Computed values

formula; space group; system; expt.; method; remark; result
ZnCuPS4; I-4; -; -; the study of doping limits (r2SCAN, against HSE06's band edges); -; "p-type doping limit relative to the valence band maximum 0.23 eV; depth of the n-type pinning level below the bottom of the conduction band 1.93 eV"
Sr4CN4; Pnma; -; -; r2SCAN+rVV10; -; "G 22 GPa; modulus of elasticity in tension 58 GPa"
Ba4As2Se; Pbam; -; -; hybrid DFT (HSE06); -; theoretical E_gap 0.69 eV
Th3La2Na; P-3m1; -; -; DFT (r2SCAN); -; "G 16 GPa; modulus of elasticity in tension 41 GPa"
NiCa2TeO6; P2_1/c; -; -; DFT (r2SCAN); -; magnetic moment per atom 0.00 Bohr magnetons per atom
PtBa5Se4; I4/m; -; -; hybrid DFT (HSE06); -; "theoretical minimum vertical gap between the valence and conduction bands 3.10 eV; theoretical band-gap energy (incl. SOC) 2.86 eV"
Sn2Ag15P15N32; I-4; -; -; hybrid DFT (HSE06); -; "theoretical band-gap energy (incl. SOC) 2.76 eV; density ρ 6.32 g/cm^3; E_compound − E_competing phases 218 meV per atom"
HgSe; C2/c; -; HgSe (F-43m): volume 28.15 Å³/atom (diffraction); DFT-PBEsol; -; volume per atom 29.0 Å³/atom
Pt3Re; R-3m; -; -; r2SCAN+rVV10; -; formation energy -0.09 eV atom⁻¹
W3Nb2Ta2As2; I4/mmm; -; -; DFT (r2SCAN); -; "G 98 GPa; modulus of elasticity in tension 238 GPa"
Sc24BaS25; I4/m; -; -; DFT (r2SCAN); -; bulk modulus 101 GPa
SrY2Sc2Si2S; P4/mmm; -; -; DFT (r2SCAN); -; "γ (most stable face and termination) 0.44 J/m^2; Φ (lowest-energy face, lowest-energy termination) 1.80 eV"
Ca2BCN(100) surface; Cmcm; -; -; DFT (r2SCAN); -; ionization potential 3.47 eV
2H-MoS2; P63/mmc; -; -; r2SCAN+rVV10; -; theoretical minimum vertical gap between the valence and conduction bands 1.74 eV
Sn6Al2Hg3I16Cl8; P-1; -; -; HSE06+D3; -; formation energy -0.77 eV atom⁻¹
Ti5NaO4; R3m; -; -; r2SCAN+rVV10; the magnetic order is undecided; magnetic moment per atom 0.06 Bohr magnetons per atom
ReNb2(103) surface; I4/mmm; -; -; DFT (r2SCAN); -; work function φ 4.55 eV
AuLa2Sb4; P-4m2; -; -; DFT-PBEsol; -; "density ρ 8.16 g/cm^3; E_compound − E_competing phases 16 meV per atom; DOS at the Fermi level 0.46 per eV per atom"
InBaAsTe; P2_1/c; neutral Te vacancy (V(Te)), Te-rich; -; r2SCAN+rVV10; -; formation enthalpy 1.59 eV
AgMnS2; I-42d; (101) surface, another cut; -; DFT (r2SCAN); -; γ_surf 0.50 J/m^2
LiCa3ZnP3O12(021) surface; Cc; -; -; DFT (r2SCAN); -; γ_surf 0.66 J/m^2
BeAg24Sr7F48; P1; -; -; DFT (r2SCAN); -; volume per atom 15.4 Å³/atom
WNaO3; P4/mbm; -; -; DFT (r2SCAN); -; bulk modulus 161 GPa
C54 TiGe2(100) surface; -; -; -; DFT (LDA); -; work function φ 4.78 eV